| compound | space group | functional | remark | heat of formation [eV/atom] | expt. |
|---|---|---|---|---|---|
| Pt4BP | P4/mmm | SevenNet-l3i5 (machine-learned potential) | - | -0.20 | - |
| LaY4Cu | P4/mmm | SevenNet-0 (machine-learned potential) | - | -0.07 | - |
| tetragonal Ga4Sr | I4/mmm | r2SCAN+rVV10 | - | -0.49 | - |
| TaNb2C | P63/mmc | HSE06 | - | -0.35 | - |
| RbK2WS4 | I-42m | HSE06 | - | -0.98 | - |
| monoclinic In3Tl2Br3I2 | C2/m | r2SCAN+SOC | doubtful: it includes the strain energy of another functional's geometry | -0.79 | - |
| LiTiNO | P-6m2 | r²SCAN | - | -2.19 | - |
| trigonal TiZrHfSe6 | P312 | OFR2 | doubtful: it includes the strain energy of another functional's geometry | -1.37 | - |
| trigonal ordered In2.5Al0.5P2Bi | P3m1 | LDA | - | -0.11 | - |
| triclinic H2InCl5 | P1 | LDA | doubtful: it includes the strain energy of another functional's geometry | -0.91 | - |
| TiCu | Cmmm | optB88-vdW | - | -0.08 | TiCu (P4/nmm): formation enthalpy = -19.2 kJ/mol (powder, high-temperature calorimetry) |
| tetragonal MoTi3C2N2 | P4mm | HSE06 | doubtful: it includes the strain energy of another functional's geometry | -1.15 | - |
| BaNi2Cu3 | P6/mmm | LDA | - | 0.02 | - |
| cubic ordered W0.5Mo0.5 | Fd-3m | PET-MAD-S 1.6 (machine-learned potential) | - | 0.00 | - |
| hexagonal ordered CuGa0.5Al0.5O2 | P-6m2 | vdW-DF-cx | - | -1.84 | - |
| trigonal Mg2Cd4STe5 | P3m1 | r2SCAN+D3(BJ)-ATM | - | -0.76 | - |
| orthorhombic Mg2BaO3 | Immm | LDA | - | -3.04 | - |
| tetragonal CuNiZr4 | I422 | PBEsol | - | -0.24 | - |
| LaCuSi3 | I4mm | r²SCAN | - | -0.42 | - |
| HfSi2S6 | P-31m | rev-vdW-DF2 | - | -0.94 | - |
| TiRu3RhAl3 | Amm2 | optB88-vdW | doubtful: it includes the strain energy of another functional's geometry | -0.82 | - |
| CsGaPH | P3m1 | r²SCAN | - | -0.44 | - |
| tetragonal AgLaN | P4/nmm | PET-MAD-S 1.6 (machine-learned potential) | - | -0.96 | - |
| MgGeP2 | I-42d | LDA | - | -0.29 | - |